InAlS3 in No. 148 was studied in DFT (PBEsol), where its E_form equals -0.85 eV per atom.

MnCo3 in No. 12 was studied in DFT (PBE), where its electronic density of states near the Fermi level (within about 0.2 eV) equals 1.611 states/eV per atom, its average band velocity magnitude at EF equals 1.919 10⁵ m/s, its DOS spin polarization near EF equals 7.44 % and its largest on-site spin moment equals 1.859 Bohr magnetons. In experiments on Co0.75Mn0.25 (alloy, Fm-3m), the ordered moment is 0.6 μB (for Co, average moment).

Within DFT-LDA, C in Ia-3 is found to have a frequency of the lowest Γ-point optical mode (negative values denote imaginary frequencies) of 775.6 cm⁻¹.

Within DFT (PBEsol), InGaAsSb in No. 156 (remark: without LO-TO splitting) is found to have an ω_max(Γ) of 237 cm⁻¹.